Computed values

Task: estimate the r2SCAN result for ZrCo2Si3 (space group I4/mmm).
Answer: volume 13.8 Å³/atom

Task: estimate the r2SCAN result for TiCu2Ga5 (space group I4/mmm) (-1% biaxial strain in the (001) plane).
Answer: volume 14.2 Å³/atom

Task: estimate the MACE-MPA-0 (machine-learned potential) result for ZrV2S4 (space group Cm).
Answer: lowest optical phonon at the zone centre (negative if imaginary) 112.1 cm⁻¹

Q: What does G0W0+BSE give for PbSiO4 (space group F-43m)?
A: The binding energy of the lowest direct exciton is 1.298 eV, the energy of the lowest bright exciton is 3.587 eV and the refractive index at 589 nm with excitons is 1.575.

Task: estimate the HSE06 result for Rb2KCrI6 (space group P-3m1).
Answer: net moment 0.30 μB/atom

Q: What does HSE06 give for LaTlS2 (space group R-3m)?
A: The volume is 29.5 Å³/atom.

Task: estimate the TPSS result for KGeP (space group R3m).
Answer: mean electron mass 0.31 m_e

Task: estimate the r²SCAN+rVV10+SOC result for Ir2Sn2SeS (space group Pc) (-1.2% biaxial strain in the (010) plane).
Answer: computed smallest direct gap 0.781 eV

Task: estimate the r2SCAN result for Ti7W5 (space group Cmmm).
Answer: density 10.56 g/cm³, mean distance to the nearest neighbour 2.720 Å, lattice constant a 6.439 Å, lattice constant b 19.14 Å, lattice constant c 3.202 Å and mean distance from the Ti site to its first shell of neighbours 2.962 Å

Task: estimate the MACE-MPA-0 (machine-learned potential) result for Hf4AuHgC2 (space group P-6m2) (remark: without LO-TO splitting).
Answer: top optical phonon 417 cm-1

Task: estimate the HSE06+D3(BJ) result for C3H6N8 (space group P-1) (at 2 GPa) (remark: doubtful).
Answer: hole mass (harmonic mean over directions) 2.667 m_e

Q: What does PBEsol give for BaPb2Te3 (space group P-3m1) (+1% biaxial strain parallel to (0001), zero out-of-plane strain)?
A: The onset of strong absorption (10 per μm) is 1.761 eV, the reflectance at 589 nm is 52.54 %, the refractive index at 589 nm is 5.770, the extinction coefficient at 589 nm is 1.673, the refractive index at 193 nm is 1.324 and the extinction coefficient at 193 nm is 1.262.

Q: What does HSE06+D3 give for C6H4BrNO2 (space group P1) (at 2 GPa)?
A: The volume is 10.5 Å³/atom.

Task: estimate the PBEsol result for Pb4SnS3Se2 (space group I4/mmm).
Answer: elastic constant C44 17.27 GPa, Poisson's ratio (Hill average) 0.273, longitudinal speed of sound in a polycrystal 3.597 km/s, transverse speed of sound in a polycrystal 2.011 km/s and elastic Debye temperature 223.8 K

Task: estimate the HSE06 result for β′-MoO3.
Answer: computed smallest direct gap 2.764 eV
Measurements on MoO3 (orthorhombic alpha-MoO3, Pnma) find a smallest direct gap of 3.2 eV (nanostructure, diffuse reflectance spectroscopy).

Task: estimate the WC result for Fe3CoSi4 (space group R3) (+1.2% (0001) biaxial strain).
Answer: net moment 0.22 μB/atom

Task: estimate the vdW-DF2 result for WCo3 (space group P4/mmm).
Answer: energy of formation 0.07 eV/atom

Task: estimate the r2SCAN result for Ti2Pd7 (space group C2/m) (constrained to the Ti2Ni7 lattice).
Answer: density of states within about 0.2 eV of the Fermi level 0.650 states/eV per atom

Task: estimate the mBEEF result for MgRhCo2C (space group P4/mmm).
Answer: computed band gap 0.00 eV

Task: estimate the PET-OMat-S (machine-learned potential) result for Rh3CuZn4 (space group Cmcm).
Answer: shear modulus (Hill average) 62.13 GPa, Young's modulus (Hill average) 164.6 GPa, Poisson's ratio (Hill average) 0.324, longitudinal speed of sound in a polycrystal 4.969 km/s, transverse speed of sound in a polycrystal 2.534 km/s and elastic Debye temperature 354.2 K

Task: estimate the rev-vdW-DF2 result for ordered Hf0.25Ti0.75Ge (space group Pmmm) (constrained to the HfTi3Si4 lattice).
Answer: density of states within about 0.2 eV of the Fermi level 0.479 states/eV per atom

Task: estimate the r²SCAN+D3(BJ)-ATM result for C2H5N11O2 (space group P-1) (at 4.5 GPa).
Answer: volume 8.7 Å³/atom
Experiment gives C2H5N11O2 (P-1) at ambient pressure a volume of 10.44 Å³/atom (153 K, diffraction).

Task: estimate the PBEsol result for In2PAs (space group P4/mmm).
Answer: energy of formation -0.03 eV/atom

Q: What does r2SCAN give for CdYCu4 (space group F-43m) (remark: without LO-TO splitting)?
A: The top optical phonon is 259 cm-1.